DFT results

We ran GGA-PBEsol on ScF3 (space group Pm-3m) and found that its V/N is 16.2 A^3/atom. In experiments on ScF3 (Pm-3m), the volume is 16.15 Å³/atom (300 K, diffraction). We ran GGA-PBE on C-type La2O3 and found that its V/N is 18.6 A^3/atom. Experiment gives La2O3 (Ia-3) a volume of 18.62 Å³/atom (diffraction). We ran PBE+U on Zn3Fe8VO16 (space group P-4m2) and found that its V/N is 11.2 A^3/atom. When ThTi2O6 (space group C2/m) is calculated with SevenNet-l3i5 (machine-learned potential), the V/N is 13.2 A^3/atom. In experiments on it, the volume is 12.84 Å³/atom (diffraction). When HfGeSi4N8 (space group R3m) (-2% biaxial strain in the (10-10) plane) is calculated with PET-OMAD-S (machine-learned potential), the V/N is 9.2 A^3/atom. We ran CHGNet 0.3.0 (machine-learned potential) on Ni2CoSi6 (space group I4/mmm) (at 4.5 GPa) and found that its V/N is 12.7 A^3/atom. When ordered Sn0.1Ge0.1Si0.8 (space group R3m) (+0.75% biaxial strain in the (0001) plane) is calculated with PET-OMAD-S (machine-learned potential), the V/N is 21.7 A^3/atom. We ran GGA-PBEsol on LiSb2 (space group Cmcm) (+0.75% biaxial strain in the (100) plane) and found that its V/N is 23.7 A^3/atom. When Al2Na2SSe3 (space group P3m1) is calculated with PET-OMAD-S+D3(BJ) (machine-learned potential), the V/N is 23.4 A^3/atom. We ran vdW-DF-cx on gamma-TiCu (space group P4/nmm) and found that its V/N is 13.9 A^3/atom. Experimentally, it has a volume of 14.22 Å³/atom (diffraction). When HfTiO4 (space group C2/m) (+1.6% biaxial strain in the (001) plane) is calculated with GGA-PBEsol, the V/N is 12.8 A^3/atom. We ran PBE+U on InFeF5 (space group Cmcm) and found that its V/N is 15.7 A^3/atom.